First-principles data

When Pd$_3$Au$_2$Al (Cmmm, #65) is calculated with PET-OMat-S (machine-learned potential) (remark: without LO-TO splitting), the ω$_{max}$(Γ) is 264 cm-1.
When FeMn (Pm-3m) is calculated with GGA-PBEsol, the calculated E$_g$ is 0.0 eV.
When AgHg$_2$AlS$_4$ (I$\bar{4}$2m, #121) is calculated with PET-OMat-S (machine-learned potential), the ΔE$_f$ is -0.4 eV atom⁻¹.
When Ca$_2$Ag$_2$GaSn$_3$ (Cm, #8) (at 0.5 GPa) is calculated with r²SCAN, the cell length a is 11.37 angstrom, the b is 4.620 angstrom, the unit cell dimension c is 7.193 angstrom, the mass density is 6.354 g/cm^3, the mean nearest-neighbour (NN) spacing is 2.894 angstrom and the average Ag-site bond length (9 nearest neighbors) is 3.030 angstrom.
When PbSn$_2$S$_3$ (P$\bar{3}$m1, #164) (-1.5% uniaxial strain along [1-100]) is calculated with r²SCAN, the mean transverse strain ε$_{trans}$ is 0.460 %.
When body-centered cubic Ta (-0.5% biaxial strain in the (111) plane) is calculated with PET-MAD-S 1.6 (machine-learned potential), the V/N is 18 Å3/atom. Measurements on unstrained Ta (Im-3m) find a volume of 18.06 Å³/atom (diffraction).
When 3R-MoSe2 (R3m) (-2% uniaxial strain along [0001]) is calculated with HLE17 (remark: doubtful), the CBM effective mass is 0.74 m0. Measurements on MoSe2 (1H monolayer, P63/mmc) find an electron mass of 0.8 m_e (monolayer, temperature dependence of Shubnikov-de Haas oscillation amplitude).
When ScSi$_2$ (Cmcm, #63) is calculated with HSE, the mean density of states in a window of roughly ±0.2 eV centred on E$_F$ is 0.302 states/eV per atom.